When ordered Sn₀.₅Ge₀.₂₅Si₀.₂₅ (#156) is calculated with LDA (remark: doubtful: it includes the strain energy of another functional's geometry), the formation enthalpy is 0.13 eV per atom.
When Fe2Au3Ni3 (P-4m2) is calculated with PBEsol (remark: doubtful: it includes the strain energy of another functional's geometry), the formation enthalpy is 0.15 eV per atom.
When IrCoNiSi₆ (#44) is calculated with SevenNet-l3i5 (machine-learned potential), the formation enthalpy is -0.46 eV per atom.
We ran LDA on GaAl3PAs3 (Pm) and found that its formation enthalpy is -0.45 eV per atom.
We ran PET-OMat-S (machine-learned potential) on RuIr₃Si₈ (#12) and found that its formation enthalpy is -0.45 eV per atom.
We ran PBE on Ti2HfCN2 (P3m1) (remark: doubtful: it includes the strain energy of another functional's geometry) and found that its formation enthalpy is -1.41 eV per atom.
When SnCdSeTe (#6) is calculated with LDA (remark: doubtful: it includes the strain energy of another functional's geometry), the formation enthalpy is -0.29 eV per atom.
When Ge5Si3 (P3m1) is calculated with PET-OMAD-S (machine-learned potential), the formation enthalpy is 0.01 eV per atom.
We ran PBE on Ba2CaTi3O9 (Amm2) and found that its formation enthalpy is -3.09 eV per atom.
We ran SCAN on hexagonal Mg₂Ni (#180) (remark: doubtful: it includes the strain energy of another functional's geometry) and found that its formation enthalpy is -0.20 eV per atom. Experimentally, it has a formation enthalpy of -39.57 kJ/mol, or -0.1367 eV/atom (calorimetry).
When CoNiAl₂ (#10) is calculated with PBE, the formation enthalpy is -0.62 eV per atom.
When ordered HgS₀.₅Se₀.₅ (#166) is calculated with PBE (remark: doubtful), the formation enthalpy is 0.01 eV per atom.
When GaB₂N₂P (#38) is calculated with r²SCAN (remark: doubtful: it includes the strain energy of another functional's geometry), the formation enthalpy is -0.29 eV per atom.
When YInGa₂O₆ (#164) is calculated with SevenNet-0+D3(BJ) (machine-learned potential), the formation enthalpy is -2.31 eV per atom.
When BeGeCTe (#24) is calculated with PBEsol, the formation enthalpy is 0.43 eV per atom.
We ran PBEsol on In₄BP₃Sb₂ (#8) and found that its formation enthalpy is 0.05 eV per atom.